First-principles data

trigonal Cd$_{4}$Zn$_{2}$S$_{3}$Te$_{3}$ (P3m1) was studied in Stillinger-Weber (force field), where its min. optical phonon freq. at Γ (imag. as negative) equals 33.51 cm^-1. Within vdW-DF-cx, ZrIrCuAl (P-43m) (remark: doubtful: it includes the strain energy of another functional's geometry) is found to have a formation energy per atom of -0.6 eV per atom. hexagonal La$_{2}$Pt$_{8}$NiPd (P6$_{3}$/mmc) was studied in DFT (PBEsol), where its density of states within about 0.4 eV of the Fermi energy equals 0.733 states/eV per atom, its Hill-averaged shear modulus G$_{H}$ equals 79.20 GPa, its VRH Young's modulus equals 209.3 GPa, its highest Γ-point phonon frequency of the simulation cell equals 273.2 cm^-1, its relative energy vs. P$\bar{6}$m2 ordering equals -0.176 meV/atom and its Poisson's ratio (Voigt–Reuss–Hill average) equals 0.322. Within r2SCAN meta-GGA, Ag7Al (Pmmm) is found to have a calculated E$_{g}$ of 0.0 eV. Within SevenNet-l3i5 (machine-learned potential), tetragonal RbKSc$_{2}$P$_{2}$O (I4mm) is found to have a formation energy per atom of -1.5 eV per atom. Within MACE-MPA-0+D3(BJ) (machine-learned potential), an atomically thin sheet of CdBr$_{2}$ (+2% in-plane uniaxial strain perpendicular to the shortest lattice vector) is found to have a min. optical phonon freq. at Γ (imag. as negative) of 62.67 cm^-1. rhombohedral Ba$_{2}$MgN$_{6}$Si$_{6}$O$_{6}$ (R$\bar{3}$) was studied in SevenNet-l3i5 (machine-learned potential) (remark: without LO-TO splitting), where its highest-frequency Γ mode without LO–TO splitting equals 1114 cm^-1. Within rVV10, C14H24CoN2O15As4 (C2/c) is found to have a net magnetization of 0.1 μB per atom. Experiment gives Sb2O3 (Pccn) a band gap of 3.32 eV (powder, UV-Vis diffuse reflectance). orthorhombic Sb$_{2}$O$_{3}$ (Pccn) was studied in r2SCAN+rVV10, where its calculated E$_{g}$ equals 2.2 eV. monoclinic Ag$_{2}$CuAl$_{9}$ (C2/m) was studied in HISS+SOC, where its calculated E$_{g}$ equals 0.0 eV. Within MACE-MPA-0+D3(BJ) (machine-learned potential), trigonal S (P3$_{2}$21) (+4.5% (11$\bar{2}$0) biaxial strain) is found to have a strain energy E$_{s}$ of 14.88 meV/atom and an average in-plane stress (σ$_{xx}$ + σ$_{yy}$)/2 (tensile > 0) of 1.935 GPa. Mn2CrGeS6 (R3) was studied in SOGGA11, where its density of states within about 0.2 eV of the Fermi energy equals 0.466 states/eV per atom, its spin polarization around the Fermi energy equals -92.62 % and its highest spin moment of any atom equals 2.448 μB. AsS2 (C2/m) (+2% uniaxial strain along [010]) was studied in optPBE-vdW, where its electron effective mass m* equals 0.58 m_e. Within HSE06 hybrid DFT, tetragonal ordered MnAl$_{0.5}$In$_{0.5}$ (P4/mmm) is found to have a calculated E$_{g}$ of 0.0 eV. Within r2SCAN meta-GGA, monoclinic CuZnS$_{2}$O$_{8}$ (C2/m) (+1.5% (001) biaxial strain) is found to have a highest spin moment of any atom of 0.740 μB, a strain energy E$_{s}$ of 2.702 meV/atom and an average in-plane stress (σ$_{xx}$ + σ$_{yy}$)/2 (tensile > 0) of 2.567 GPa. hexagonal EuPt (P6$_{3}$/mmc) was studied in PET-OMat-S (machine-learned potential), where its volume equals 26 Å³/atom. Within HSE06 hybrid DFT, LiCoC4O4 (I-4m2) is found to have a volume of 14 Å³/atom. Within AM05, monoclinic Pb$_{2}$CdS$_{2}$Se (C2/m) (remark: doubtful: it includes the strain energy of another functional's geometry) is found to have a relative energy vs. Imm2 ordering of -1.724 meV/atom. monoclinic MoIr$_{3}$Mn$_{2}$ (C2/m) was studied in DFT (PBEsol) (remark: not the ground state), where its mean distance d$_{avg}$ of the 12 nearest atoms from the Mn site equals 2.659 angstrom. hexagonal NpF$_{3}$ (P6$_{3}$/m) was studied in HSE06 hybrid DFT, where its highest spin moment of any atom equals 3.956 μB. Within optB88-vdW, tetragonal BeCu$_{2}$F$_{4}$ (I$\bar{4}$2m) is found to have a calculated E$_{g}$ of 0.3 eV. Within HSE06 hybrid DFT, rhombohedral HfTa$_{3}$O$_{6}$ (R$\bar{3}$) is found to have a calculated E$_{g}$ of 2.1 eV. Within PBEsol+DMFT, L12 Ni3Ge (Pm-3m) is found to have a largest long-lived d-shell local moment in the paramagnetic state of 0.080 μB, a max. d-shell μ$_{inst}$ of 1.004 μB and a quasiparticle mass renormalisation of 1.551. Within r2SCAN meta-GGA, Zn3InAlTe6 (R3) is found to have a calculated E$_{g}$ (direct) of 1.568 eV.